compound  space group  theory  compression modulus [GPa]  experimental value
anti-Ruddlesden-Popper Sr₄Sb₂O  I4/mmm  SevenNet-l3i5 (machine-learned potential)  38  -
SnSi₃O₈  C2  rigid-ion Morse (force field)  10  -
Ga2AlPAs2  P3m1  MACE-MPA-0 (machine-learned potential)  76  -
CoTi  Pm3̄m  PET-OMat-S (machine-learned potential)  146  bulk modulus 154 GPa